Q: What does LDA give for rhombohedral ordered Sn0.5Ge0.5Se0.5Te0.5 in R3m?
A: The Hill-averaged shear modulus G_H is 30.73 GPa, the Hill-averaged Young's modulus is 75.32 GPa, the C11 is 102.6 GPa and the C12 is 23.33 GPa.

Task: estimate the MACE-MPA-0 (machine-learned potential) result for monoclinic ordered Sn0.25Ge0.5Si0.25O2 in Pm.
Answer: Hill-averaged shear modulus G_H 127.4 GPa, Hill-averaged Young's modulus 318.4 GPa, frequency of the highest optical mode at Γ in the computed cell 820.6 1/cm, Poisson's ratio (Hill) 0.250, v_L (polycrystal) 8.097 km/s and speed of sound (shear waves, polycrystal) 4.675 km/s

Task: estimate the MACE-MPA-0 (machine-learned potential) result for rhombohedral CrCdTe2 in R3m.
Answer: Hill-averaged shear modulus G_H 8.76 GPa, Hill-averaged Young's modulus 24.12 GPa, C11 54.75 GPa, C12 31.07 GPa, C13 21.82 GPa and C33 41.13 GPa

Task: estimate the SevenNet-l3i5 (machine-learned potential) result for orthorhombic Ga5InPSb5 in Pmm2.
Answer: Hill-averaged shear modulus G_H 19.04 GPa and Hill-averaged Young's modulus 48.59 GPa

Q: What does SevenNet-0 (machine-learned potential) give for cubic ordered NaTa0.75Nb0.25O3 in Im-3m?
A: The Hill-averaged shear modulus G_H is 99.71 GPa, the Hill-averaged Young's modulus is 254.6 GPa, the frequency of the highest optical mode at Γ in the computed cell is 906.6 1/cm, the Poisson's ratio (Hill) is 0.277, the v_L (polycrystal) is 7.329 km/s and the speed of sound (shear waves, polycrystal) is 4.071 km/s.

Q: What does PBE give for cubic ordered HgTe0.75Se0.25 in P-43m (remark: doubtful)?
A: The Hill-averaged shear modulus G_H is 10.41 GPa, the Hill-averaged Young's modulus is 28.39 GPa, the Poisson's ratio (Hill) is 0.363, the v_L (polycrystal) is 2.559 km/s, the speed of sound (shear waves, polycrystal) is 1.185 km/s and the θ_D from elastic constants is 121.0 K.

Q: What does SevenNet-l3i5 (machine-learned potential) give for trigonal Co7Ir3 in P3m1?
A: The Hill-averaged shear modulus G_H is 95.97 GPa, the Hill-averaged Young's modulus is 252.7 GPa, the C11 is 391.3 GPa, the C12 is 220.3 GPa, the C13 is 124.0 GPa and the C33 is 365.4 GPa.

Task: estimate the PET-OMat-S (machine-learned potential) result for Mg3SnPb2S3Se3 in Cm.
Answer: Hill-averaged shear modulus G_H 27.53 GPa, Hill-averaged Young's modulus 69.95 GPa, frequency of the highest optical mode at Γ in the computed cell 230.3 1/cm and E_mix (ref. MgPbSSe and MgSnSSe, both R3m) 0.216 meV/atom

Q: What does PET-OMat-S (machine-learned potential) give for TiNbSi2 in Immm?
A: The Hill-averaged shear modulus G_H is 68.96 GPa, the Hill-averaged Young's modulus is 179.7 GPa, the Poisson's ratio (Hill) is 0.303, the v_L (polycrystal) is 6.772 km/s, the speed of sound (shear waves, polycrystal) is 3.601 km/s and the θ_D from elastic constants is 481.8 K.

Task: estimate the GFN1-xTB (tight binding) result for orthorhombic ordered Sn0.25Si0.75 in Fmm2.
Answer: Hill-averaged shear modulus G_H 26.01 GPa, Hill-averaged Young's modulus 70.03 GPa, Poisson's ratio (Hill) 0.346, v_L (polycrystal) 5.781 km/s, speed of sound (shear waves, polycrystal) 2.803 km/s and θ_D from elastic constants 318.8 K

Q: What does PBE give for Ca6SnGeO2 in Fm-3m (remark: doubtful)?
A: The Hill-averaged shear modulus G_H is 46.69 GPa, the Hill-averaged Young's modulus is 109.3 GPa, the Poisson's ratio (Hill) is 0.170, the v_L (polycrystal) is 5.828 km/s, the speed of sound (shear waves, polycrystal) is 3.674 km/s and the θ_D from elastic constants is 427.9 K.

Q: What does PET-MAD-S 1.6 (machine-learned potential) give for monoclinic ordered Rb0.5K0.5Cu3S2 in Cm?
A: The Hill-averaged shear modulus G_H is 21.83 GPa, the Hill-averaged Young's modulus is 56.64 GPa, the frequency of the highest optical mode at Γ in the computed cell is 319.7 1/cm, the E_mix (ref. KCu3S2 and RbCu3S2, both C2/m) is 1.753 meV/atom, the Poisson's ratio (Hill) is 0.297 and the v_L (polycrystal) is 3.968 km/s.

Task: estimate the PET-MAD-S 1.6 (machine-learned potential) result for tetragonal ordered LiBr0.5Cl0.5 in P4/mmm.
Answer: Hill-averaged shear modulus G_H 20.25 GPa, Hill-averaged Young's modulus 50.09 GPa, E_mix (ref. LiCl and LiBr, both Fm-3m) 15.15 meV/atom, Poisson's ratio (Hill) 0.236, v_L (polycrystal) 4.513 km/s and speed of sound (shear waves, polycrystal) 2.651 km/s

Task: estimate the MACE-MPA-0 (machine-learned potential) result for monoclinic ordered In0.25Al0.5Ga0.25As0.75Sb0.25 in Cm.
Answer: Hill-averaged shear modulus G_H 26.94 GPa, Hill-averaged Young's modulus 70.10 GPa, frequency of the highest optical mode at Γ in the computed cell 333.3 1/cm, E_mix (ref. InGa3As3Sb and InAl3As3Sb, both Cm) 1.802 meV/atom, Poisson's ratio (Hill) 0.301 and Vickers hardness predicted by an empirical model 4.067 GPa

Task: estimate the MACE-MPA-0 (machine-learned potential) result for rhombohedral ZrSrO2 in R3m.
Answer: Hill-averaged shear modulus G_H 31.58 GPa, Hill-averaged Young's modulus 85.47 GPa, C11 155.5 GPa, C12 97.94 GPa, C13 44.73 GPa and C33 188.7 GPa

When Pt (Fm-3m) is measured, the shear modulus is 61 GPa (fcc, commercial purity), the Young's modulus is 172 GPa (fcc), the C11 is 346.7 GPa (fcc, 298 K), the C12 is 250.7 GPa (single crystal, 300 K), the C44 is 76.5 GPa (fcc) and the Poisson's ratio is 0.39.
Task: estimate the PBE result for Pt.
Answer: Hill-averaged shear modulus G_H 54.24 GPa, Hill-averaged Young's modulus 151.7 GPa, C11 307.8 GPa, C12 220.6 GPa, C44 62.75 GPa and Poisson's ratio (Hill) 0.399

Experimentally, Ga2O3 (C2/m) has a shear modulus of 79.9 GPa (single crystal, resonant ultrasound spectroscopy). Experimentally, Ga2O3 (R-3c) has a Young's modulus of 283.4 GPa (film, (0001) face, nanoindentation).
Q: What does PBE give for alpha-Ga2O3 in R-3c?
A: The Hill-averaged shear modulus G_H is 86.72 GPa, the Hill-averaged Young's modulus is 227.2 GPa, the C11 is 351.7 GPa, the C12 is 161.1 GPa, the C13 is 113.8 GPa and the C33 is 323.5 GPa.

Q: What does MACE-MPA-0 (machine-learned potential) give for Sc3In2N5 in Immm?
A: The Hill-averaged shear modulus G_H is 119.0 GPa, the Hill-averaged Young's modulus is 292.1 GPa, the Poisson's ratio (Hill) is 0.227, the v_L (polycrystal) is 7.501 km/s, the speed of sound (shear waves, polycrystal) is 4.456 km/s and the θ_D from elastic constants is 641.0 K.

Task: estimate the PBE result for Sc3AlN4 in Pm-3m.
Answer: Hill-averaged shear modulus G_H 158.9 GPa, Hill-averaged Young's modulus 378.6 GPa, E_mix (ref. ScN and AlN, both Fm-3m) 120.9 meV/atom, Poisson's ratio (Hill) 0.191, v_L (polycrystal) 10.00 km/s and speed of sound (shear waves, polycrystal) 6.180 km/s

Q: What does PBE+D3(BJ) give for rhombohedral ordered In0.5Ga0.5Se0.5Te0.5 in R3m?
A: The Hill-averaged shear modulus G_H is 16.47 GPa, the Hill-averaged Young's modulus is 41.09 GPa, the C11 is 69.42 GPa and the C12 is 19.30 GPa.

Task: estimate the PET-OMat-S (machine-learned potential) result for cubic ordered ScAuSn0.75Ge0.25 in P-43m.
Answer: Hill-averaged shear modulus G_H 40.40 GPa, Hill-averaged Young's modulus 105.4 GPa, frequency of the highest optical mode at Γ in the computed cell 225.6 1/cm, E_mix (ref. ScAuSn and ScAuGe, both F-43m) 7.939 meV/atom, Poisson's ratio (Hill) 0.305 and v_L (polycrystal) 4.088 km/s

Q: What does MACE-MPA-0 (machine-learned potential) give for monoclinic CuNi4Co in Cm?
A: The Hill-averaged shear modulus G_H is 82.31 GPa, the Hill-averaged Young's modulus is 215.2 GPa, the frequency of the highest optical mode at Γ in the computed cell is 275.3 1/cm, the E_mix (ref. Co5Cu and Ni5Cu, both Cm) is -10.22 meV/atom, the Poisson's ratio (Hill) is 0.307 and the v_L (polycrystal) is 5.755 km/s.

Q: What does PET-OMAD-S (machine-learned potential) give for InGa4P3As2 in Cm?
A: The Hill-averaged shear modulus G_H is 37.14 GPa, the Hill-averaged Young's modulus is 94.57 GPa, the Poisson's ratio (Hill) is 0.273, the Vickers hardness predicted by an empirical model is 5.608 GPa, the v_L (polycrystal) is 4.985 km/s and the speed of sound (shear waves, polycrystal) is 2.785 km/s.

Task: estimate the GFN1-xTB (tight binding) result for GeC7 in P-43m.
Answer: Hill-averaged shear modulus G_H 280.7 GPa, Hill-averaged Young's modulus 676.9 GPa, ΔH_mix from the Fd-3m end members Ge and C 960.4 meV/atom, Poisson's ratio (Hill) 0.206, Vickers hardness predicted by an empirical model 42.38 GPa and v_L (polycrystal) 12.89 km/s